DFT results

Compound & Symmetry & System & Functional & Remark & Result & measured \\
\hline
hexagonal ZrSiC$_{2}$ & P6$_{3}$mc, no. 186 & (0001) in-plane biaxial strain of +2.4% & GGA-PBEsol & - & cell length a 3.365 Å; c-axis length 11.07 Å; ρ 4.387 g/cm³; mean nearest-neighbour distance 1.985 Å; shortest center-to-vertex distance in the Si coordination polyhedron 1.897 Å; largest Si–ligand distance in the first coordination shell 2.020 Å & - \\
δ-titanium(III) nitride & - & +1.5% [111] uniaxial strain, lateral dimensions fixed & revPBE & - & N(E) within ~0.2 eV of E$_{F}$ 0.417 states/eV per atom; mean magnitude of the group velocity on the Fermi surface 7.081 10⁵ m/s & - \\
yttrium trichloride (YCl$_{3}$) & - & sheet & WC & - & electron affinity (EA) 3.3 eV & - \\
tetragonal In$_{2}$AlAs$_{3}$ & I$\bar{4}$m2, no. 119 & (110) in-plane biaxial strain of -2.4% & PET-OMat-S (machine-learned potential) & - & energy difference ΔE with respect to the unstrained lattice 8.312 meV/atom; mean in-plane normal stress in the tension-positive convention -2.041 GPa & - \\
monoclinic PtPdTe$_{4}$ & P2$_{1}$/c, no. 14 & +1.2% axial strain in the [001] direction & r²SCAN & - & cell length a 6.642 Å; lattice parameter b 6.640 Å; c-axis length 6.722 Å; ρ 9.095 g/cm³; mean nearest-neighbour distance 2.733 Å; shortest center-to-vertex distance in the Te coordination polyhedron 2.725 Å & - \\
trigonal WHf$_{3}$Se$_{2}$Te$_{6}$ & P3m1, no. 156 & - & revPBE & doubtful: it includes the strain energy of another functional's geometry & E$_{form}$ -0.6 eV/atom & - \\
trigonal Te & P3221 & -4.5% uniaxial strain along [1-100], other dimensions held & DFT-LDA & - & energy difference ΔE with respect to the unstrained lattice 14.32 meV/atom; applied uniaxial stress (σ > 0 for tension) -3.443 GPa & - \\
cubic KSrHfBiO$_{6}$ & F$\bar{4}$3m, no. 216 & (001) in-plane biaxial strain of +2.25% & r²SCAN & doubtful & harmonic mean of the directional hole effective masses 1.379 mₑ & - \\
tetragonal yttrium orthotantalate (YTaO$_{4}$) & P$\bar{4}$m2, no. 115 & - & PBE0 & - & calculated band gap 4.7 eV & YTaO4 (phase not stated): optical gap 5.0 eV (luminescence excitation spectrum) \\
tetragonal Fe$_{6}$GaSn & P4/mmm, no. 123 & at p = 10 GPa & GGA-PBE & - & N(E) within ~0.2 eV of E$_{F}$ 0.537 states/eV per atom; spin polarization ratio near the Fermi energy -57.33 %; maximum site-projected spin moment 2.318 μ_B & - \\
Ga2SeS & - & sheet & GGA-PBE & doubtful & harmonic mean of the directional hole effective masses 2.243 mₑ & - \\
SnBrI & - & sheet & GGA-PBEsol & - & mean nearest-neighbour distance 3.039 Å; thickness between the outermost atoms 3.496 Å; cell length a 4.364 Å; ⟨d⟩ from the Sn site to its 6 NNs 3.069 Å & - \\
orthorhombic cadmium monoantimonide (CdSb) & Pbca, no. 61 & (001) in-plane biaxial strain of +1.5% & GGA-PBE & - & V/N 31 Å3/atom & unstrained CdSb (Pbca): volume 28.46 Å³/atom (diffraction) \\
monoclinic ordered SnSe$_{1.25}$S$_{0.75}$ & Cm, no. 8 & +3% axial strain in the [001] direction & PBE+D3(BJ) & - & V/N 25 Å3/atom & - \\
monoclinic HfSSe & C2/m, no. 12 & at p = 6 GPa & rev-vdW-DF2 & - & V/N 21 Å3/atom & - \\
orthorhombic ordered W$_{0.5}$Mo$_{0.5}$N & Imm2, no. 44 & - & GGA-PBE & - & N(E) within ~0.2 eV of E$_{F}$ 0.534 states/eV per atom; mean magnitude of the group velocity on the Fermi surface 5.764 10⁵ m/s & - \\
Ta3Mo3Ga2C4 & P3m1 & on the lattice of Ta3Mo3Al2C4 & GGA-PBEsol & - & N(E) within ~0.4 eV of E$_{F}$ 0.429 states/eV per atom & - \\
phenacite-type trigermanium tetranitride & - & - & HSEsol & - & calculated minimum direct energy gap 3.459 eV & - \\
zinc-blende boron monophosphide & F$\bar{4}$3m, no. 216 & -1.5% axial strain in the [111] direction & GGA-PBEsol & - & energy difference ΔE with respect to the unstrained lattice 3.436 meV/atom; applied uniaxial stress (σ > 0 for tension) -6.355 GPa & - \\
trigonal ordered Hg$_{0.5}$Zn$_{0.5}$Se & P3m1, no. 156 & sheared by +3% between the [11$\bar{2}$0] and [1$\bar{1}$00] axes & MACE-MPA-0+D3(BJ) (machine-learned potential) & without LO-TO splitting & highest Γ-point phonon frequency 202 cm^-1 & - \\
cubic Ca$_{2}$AlBiO$_{6}$ & Fm$\bar{3}$m, no. 225 & - & GGA-PBEsol & - & E$_{form}$ -2.3 eV/atom & - \\
trigonal HgZnSSe & P3m1, no. 156 & - & vdW-DF-C09 & - & V/N 24 Å3/atom & - \\
1T-HfS2 & P-3m1 & - & PBE+D3(BJ) & - & lowest ω$_{opt}$(Γ) (< 0 if imaginary) 151.3 cm^-1 & - \\
trigonal ordered CdS$_{0.5}$Se$_{0.5}$ & P3m1, no. 156 & - & GGA-PBEsol & - & calculated minimum direct energy gap 0.622 eV & - \\
monoclinic BiSbTe$_{3}$ & Cm, no. 8 & - & PBEsol+D3(BJ) & doubtful & N(E) within ~0.2 eV of E$_{F}$ 0.053 states/eV per atom & - \\
tetragonal CaPd$_{2}$P$_{2}$ & I4/mmm, no. 139 & - & WC & - & calculated band gap 0.0 eV & band gap 0 eV (ThCr2Si2 type, a metal, no gap) \\
tetragonal Ni$_{11}$Ge$_{2}$Te$_{4}$ & P4mm, no. 99 & (001) in-plane biaxial strain of -1% & rVV10 & - & calculated band gap 0.0 eV & - \\
monoclinic Sr$_{2}$TeO$_{5}$ & C2/c, no. 15 & - & GGA-PBEsol & - & electron effective mass 0.45 mₑ & - \\
monoclinic Ag$_{6}$MnNi$_{2}$O$_{6}$ & C2/c, no. 15 & - & PBE+U & - & net magnetization 0.0 Bohr magnetons per atom & - \\
Ba2BiTaO6 & P4/mmm & - & MACE-MPA-0 (machine-learned potential) & - & V/N 16 Å3/atom & - \\
cubic Ba$_{2}$CaOsO$_{6}$ & Fm$\bar{3}$m, no. 225 & (111) in-plane biaxial strain of -1% & GGA-PBEsol & not the ground state & N(E) within ~0.2 eV of E$_{F}$ 0.523 states/eV per atom; spin polarization ratio near the Fermi energy 60.48 %; maximum site-projected spin moment 1.049 μ_B; energy difference ΔE with respect to the unstrained lattice 1.936 meV/atom; mean in-plane normal stress in the tension-positive convention -1.950 GPa & - \\
hexagonal FeWN$_{2}$ & P$\bar{6}$m2, no. 187 & - & WC & - & N(E) within ~0.4 eV of E$_{F}$ 0.534 states/eV per atom; maximum site-projected spin moment 2.698 μ_B & - \\